DFT results

According to PBEsol, orthorhombic TcIrSi₃ (space group Pbcn) has a bulk modulus B of 226 GPa.
According to r²SCAN, orthorhombic Sr₄CdSi₇ (space group Fmm2) has a formation energy per atom of -0.40 eV atom⁻¹.
According to r²SCAN, hexagonal LaSiAsO₆ (space group P-6c2) has a V/N of 11.6 Å³/atom.
According to r²SCAN, the (11-26) surface plane of rhombohedral GaAl₃O₆ (space group R-3) has a specific surface energy of 1.77 J m⁻².
According to HSE06, Hg3ZnS4 (space group Pmn21) has a calculated smallest direct band-gap energy Eg,dir of 1.07 eV.
According to r²SCAN, Mg4Hf11N16 (space group I4/mmm) has a calculated electronic band gap of 0.00 eV.
According to G0W0@r2SCAN, Zn₂SiO₄-II has a lowest direct r2SCAN+G0W0 bandgap of 5.78 eV and a minimum direct gap minus fundamental gap from G0W0 on top of r2SCAN of 0.10 eV. As measured, Zn2SiO4 (willemite, R-3) has a band gap of 5.4 eV.
According to r²SCAN, monoclinic KNaPtO₂ (space group P2₁/m) has a D_calc of 6.28 g/cm3 and a cohesion energy of 3.85 eV atom⁻¹.
At the r2SCAN+rVV10 level, hexagonal KAcS₂ (space group P6₃/mmc) shows a V/N of 30.9 Å³/atom.
At the r²SCAN level, monoclinic SmSbS₃ (space group P2₁/c) (remark: 4f moments left out) shows a magnetic moment of 0.00 μ_B/atom.
At the r²SCAN level, LaY(BH4)6 (space group Fm-3) shows a bulk modulus B of 29 GPa.
According to r2SCAN+rVV10, orthorhombic Sb₂O₃ (space group Pccn) has a bulk modulus B of 33 GPa. As measured, Sb2O3 (Pccn) has a bulk modulus of 40 GPa (orthorhombic beta (valentinite), powder, 300 K, synchrotron XRD in diamond anvil cell).